Calculations on SrPb2F6 [P-62m] with hybrid DFT (HSE06) yield a volume of 15 Å³/atom.
Calculations on FePt(CN)$_{2}$ [R$\bar{3}$m] with DFT (r2SCAN) yield a largest atomic moment of 3.21 μB, a magnetisation of 0.00 T, a size of the spin polarisation at Fermi level of 0.0 % and a lead of parallel spins over the best other order of -18 meV per magnetic atom.
Calculations on beta-lutetium pyrosilicate with PBE0 yield a computed band gap of 7.2 eV. In experiments on it, the optical gap is 7.15 eV (10 K, exciton peak in synchrotron VUV luminescence excitation).
With r²SCAN+rVV10, we obtain for Hf2PS2 [P63/mmc] an energy of formation of -1.6 eV/atom.
Calculations on K$_{2}$Pb$_{2}$TeSe$_{2}$ [C2/c] with hybrid DFT (HSE06) yield a computed least direct gap of 1.65 eV.
With r²SCAN+rVV10, we obtain for Sr2Ni3O8 [R-3m] a computed band gap of 0.5 eV.
With r²SCAN+U, we obtain for FeTi$_{2}$O$_{5}$ (iron dititanate) [Cc] a density of 4.48 g/cm³ and an energy above competing phases of 20 meV/atom.
With r²SCAN+rVV10, we obtain for V$_{2}$O$_{5}$ (vanadium pentoxide) [P2$_{1}$/m] a density of 3.35 g/cm³, an energy above competing phases of 34 meV/atom and a cohesive energy of 5.90 eV/atom. Experimentally, V2O5 (Pmmn) has a density of 3.357 g/cm³ and a cohesive energy of 5.68 eV per atom (atomization enthalpy at 298 K, from measured heats, thermochemical cycle).
With DD-RSH-CAM, we obtain for tetragonal lithium metaborate a computed excess of the least direct gap over the band gap by DD-RSH-CAM of 0.05 eV.
With r²SCAN+rVV10, we obtain for Na4AgVCl8 [Cmmm] (remark: the magnetic order is undecided) a largest atomic moment of 1.78 μB, a magnetisation of 0.00 T and a lead of parallel spins over the best other order of 0.0 meV per magnetic atom.
Calculations on Ti$_{2}$CN [I4$_{1}$/amd] with DFT (r2SCAN) yield an energy of formation of -1.5 eV/atom.
With hybrid DFT (HSE06), we obtain for MgTiN2 [R-3m] a computed least direct gap of 2.56 eV.